Zr2CrMn2Fe (C2/m) was studied in r²SCAN (remark: doubtful), where its mean atomic volume equals 15.9 Å^3/atom. Measurements on unstrained MgV2O4 (Fd-3m) find a volume of 10.66 Å³/atom (diffraction). spinel MgV$_2$O$_4$ (+0.8% axial strain in the [001] direction) was studied in GGA-PBEsol (remark: not the ground state), where its mean atomic volume equals 10.4 Å^3/atom. Within r²SCAN, orthorhombic Hg1 Si1 Te1 (Pmn2$_1$, no. 31) is found to have a mean atomic volume of 28.5 Å^3/atom. When unstrained Mg3BN3 (P63/mmc) is measured, the volume is 12.46 Å³/atom (diffraction). tetragonal Mg$_3$BN$_3$ (magnesium boron nitride) (P4/mmm, no. 123) (biaxially strained by -1.6% in the (001) plane) was studied in MS0, where its mean atomic volume equals 10.3 Å^3/atom. Within GGA-PBEsol, Mo$_2$AlC MAX phase is found to have a mean atomic volume of 13.0 Å^3/atom. tetragonal Pb1 S2 Sn1 (P4/mmm, no. 123) was studied in HSEsol, where its mean atomic volume equals 24.7 Å^3/atom. monoclinic Ag1 Au3 Li4 S4 (C2/m, no. 12) was studied in GGA-PBEsol, where its mean atomic volume equals 18.6 Å^3/atom. Within vdW-DF, rhombohedral Al1 Ge1 Te2 (R-3m, no. 166) is found to have a mean atomic volume of 28.7 Å^3/atom.